Simulation summary

According to DFT-PBEsol, YMnFeSi2 in F222 (under an applied pressure of 6 GPa) has an average volume per atom of 14.3 Å³ per atom.

At the vdW-DF-C09 level, In2NiAu3Sn3 in P3m1 shows an average volume per atom of 22.6 Å³ per atom.

According to PET-MAD-S 1.6 (machine-learned potential), RuIr3O8 in Immm has an average volume per atom of 10.6 Å³ per atom.

At the DFT-PBEsol level, ordered Zr0.25Ti1.75N in Amm2 (+1.6% uniaxial strain parallel to [100]) shows an average volume per atom of 12.6 Å³ per atom.

According to r2SCAN-L, Pb2Sn3O8 in C2/m has an average volume per atom of 15.7 Å³ per atom.

According to DFT-PBEsol, Mg4In3Sn in P4/mmm has an average volume per atom of 22.5 Å³ per atom.

At the DFT-PBEsol level, VMo4Sn in Cmmm (under an applied pressure of 3 GPa) shows an average volume per atom of 15.4 Å³ per atom.

At the DFT-r2SCAN level, Zr3W3C5 in Cm (under biaxial strain of -1% in the (001) plane) shows an average volume per atom of 12.4 Å³ per atom.

At the rMS-RPBEl level, Ta2Co3Si in P63/mmc shows an average volume per atom of 12.5 Å³ per atom.

At the EAM (force field) level, FeCo10Ni in Pmm2 (under an applied pressure of 20 GPa) shows an average volume per atom of 10.2 Å³ per atom.

At the SOGGA level, Sc4PdNi3 in R-3m shows an average volume per atom of 15.8 Å³ per atom.

At the DFT-r2SCAN level, ordered Cd0.375Zn0.625S0.75Te0.25 in P3m1 (under biaxial strain of -1.6% in the (0001) plane) shows an average volume per atom of 23.4 Å³ per atom.

At the DFT-PBEsol level, B4N2PAs in P3m1 shows an average volume per atom of 9.2 Å³ per atom.

According to OFR2, SrCoIn in Pnma has an average volume per atom of 22.4 Å³ per atom.

According to rev-vdW-DF2, SnTaMoS6 in P3m1 (under an applied pressure of 3 GPa) has an average volume per atom of 18.6 Å³ per atom.

According to rev-vdW-DF2, dimorphite (tetraarsenic trisulfide) (under biaxial strain of -0.5% in the (001) plane) has an average volume per atom of 25.6 Å³ per atom. As measured, unstrained As4S3 (Pnma) has a volume of 26.28 Å³/atom (diffraction).